Calculated properties

| Compound | Case | experimental value | Theory | Remark | Highest optical phonon frequency at Γ [cm^-1] |
|---|---|---|---|---|---|
| trigonal Te | at 4.5 GPa | Te (crystalline tellurium (helical chains), P3121) at ambient pressure: highest zone-centre phonon 144 cm⁻¹ (Raman spectroscopy) | PBE+D3(BJ) | without LO-TO splitting | 131 |